Ge1 Sc2 Te4 (space group I-4m2, tetragonal)
functional: PET-OMat-S (machine-learned potential)
enthalpy of formation: -0.81 eV atom⁻¹

iron trigallide (space group P4₂/mnm, tetragonal)
functional: PET-OMat-S (machine-learned potential)
enthalpy of formation: -0.23 eV atom⁻¹
lab value: formation enthalpy -99.2 kJ/mol (powder, 298 K, direct synthesis calorimetry)

Mo1 Nb1 Se4, 2D sheet
functional: PBEsol
enthalpy of formation: -0.77 eV atom⁻¹

C2 Hf1 N2 Nb3 (space group P-6m2, hexagonal)
functional: LDA
remark: doubtful: it includes the strain energy of another functional's geometry
enthalpy of formation: -1.21 eV atom⁻¹

Fe1 Mo1 Ni2 P2 (space group Amm2, orthorhombic)
functional: SevenNet-0 (machine-learned potential)
enthalpy of formation: -0.56 eV atom⁻¹

Ge9 Sn1 (space group Imm2, orthorhombic)
functional: PBE
remark: doubtful: it includes the strain energy of another functional's geometry
enthalpy of formation: 0.03 eV atom⁻¹

Zr2Ag (space group Cmmm)
functional: PET-OMAD-S (machine-learned potential)
enthalpy of formation: -0.01 eV atom⁻¹

Cd4Al6O12S (space group I-43m)
functional: PBE
enthalpy of formation: -2.34 eV atom⁻¹

Ge2 Ir1 Ni1 (space group Pmn2₁, orthorhombic)
functional: PET-OMat-S (machine-learned potential)
enthalpy of formation: -0.32 eV atom⁻¹

Ca1 S2 Se2 Sn3 (space group P4/mmm, tetragonal)
functional: PBEsol
enthalpy of formation: -0.86 eV atom⁻¹

PbSi2CGe2 (space group Imm2)
functional: PBE
enthalpy of formation: 0.43 eV atom⁻¹

Li3CrS4 (space group P-43m)
functional: PET-OMat-S (machine-learned potential)
enthalpy of formation: -0.95 eV atom⁻¹